First-principles data

Co$_{4}$CuIn$_{5}$ in P4/mmm / r2SCAN meta-GGA / computed band-gap energy 0.00 eV
HfSnS$_{3}$Se in Cm / r2SCAN meta-GGA (remark: doubtful: the gap is so narrow that the bands may be crossed or inverted) / computed band-gap energy 0.13 eV
rosiaite-type nickel(II) antimonate, at 6 gigapascals / r2SCAN meta-GGA / computed band-gap energy 1.98 eV; vs experiment: NiSb2O6 (tetragonal trirutile, P42/mnm): band gap 3.2 eV (powder, nanostructure, UV-vis absorption)
Ga4NP3 in P3m1, at 6 GPa / r2SCAN meta-GGA / computed band-gap energy 0.00 eV
Sb$_{4}$Te$_{3}$ in R$\bar{3}$m, under uniaxial strain of -1.5% in the [11$\bar{2}$0] direction / DFT-LDA / computed band-gap energy 0.00 eV
FeCoPtAu$_{5}$ in Pmm2 / HSE06 hybrid DFT / computed band-gap energy 0.00 eV
Ba3CaHf2Se8 in P-3m1 / GW (G₀W₀@HSE06) / computed band-gap energy 3.28 eV
PbCdSeTe in P2/m / r2SCANh / computed band-gap energy 0.41 eV
ordered AlP$_{0.2}$Sb$_{0.8}$ in I$\bar{4}$, at 4.5 gigapascals / r2SCANh / computed band-gap energy 1.81 eV
CoIrHf$_{3}$Si$_{4}$ in Cm / DFT-LDA / computed band-gap energy 0.00 eV
ordered AgIn$_{0.5}$Ga$_{0.5}$Se$_{0.5}$Te$_{1.5}$ in P1, P1 configuration, 67% heteroatomic pairs / HSE06 hybrid DFT / computed band-gap energy 1.09 eV
ordered Hg$_{0.25}$Zn$_{0.75}$S in R3m / DFT (PBEsol) / computed band-gap energy 0.78 eV